Calculated properties

With r2SCAN, we obtain for Sm2O2S (P-3m1, #164) a volume of 17.7 Å³ per atom. Experiment gives it a volume of 17.56 Å³/atom (diffraction). Calculations on PdNiGe (P4/nmm, #129) with r2SCAN yield a lattice constant a of 3.610 Å, a lattice constant c of 6.214 Å, a density of 9.752 g/cm³ and a mean distance to the nearest neighbour of 2.391 Å. In experiments on it, a = 3.595, c = 6.272 Å (PbFCl type, X-ray diffraction) and the density is 9.74 g/cm³ (PbFCl type, X-ray density, X-ray diffraction).